Formula, Space group, Case, Functional, Remark, Atomic volume [Å3/atom], measured
trigonal Nb4W2Mo3, P-3m1, -, PET-OMAD-S (machine-learned potential), -, 16.3, -
CrS2, P-3m1, -, DFT (LDA), -, 15.3, -
orthorhombic Ag2PbSSe2, Cmc21, -, PET-OMAD-S (machine-learned potential), -, 26.8, -
LiZnIn2, R-3m, -, r²SCAN+D4, -, 20.5, -
orthorhombic ZrPd6Ga, Cmmm, Cmmm order, DFT-PBEsol, doubtful: it relaxed to a cell whose proportions differ from the given one's by over 8%, 15.0, -
body-centered cubic tungsten, -, -2.25% uniaxial strain along [111], WC, -, 15.6, unstrained W (Im-3m): volume 15.85 Å³/atom (diffraction)
trigonal CoPt2Cu2, P-3m1, -, DFT-r2SCAN, -, 13.3, -
Zr2TaS5Te, Cm, -0.5% biaxial strain in the (001) plane, rVV10, -, 23.5, -
tetragonal HfAu4, I4/mmm, -, PBEsol+SOC, -, 17.6, -
cubic perovskite barium titanate, -, -, WC, -, 12.6, volume 12.86 Å³/atom (diffraction)
orthorhombic CaCu2O3, Pmmn, -, DFT-HSE06, -, 12.4, -
monoclinic Zn2HgSe2Te, Cm, -, WC, -, 26.0, -
tetragonal Nb4CrMoB4, P4/m, -, DFT-HSE06, -, 11.7, -
orthorhombic MnGaAl3, Imma, spins ferromagnetic, DFT-PBEsol, -, 15.2, -
LaPd4Ag, F-43m, -, DFT (LDA), -, 17.3, -
Ga3AlPAs3, P3m1, -, DFT-r2SCAN, -, 22.1, -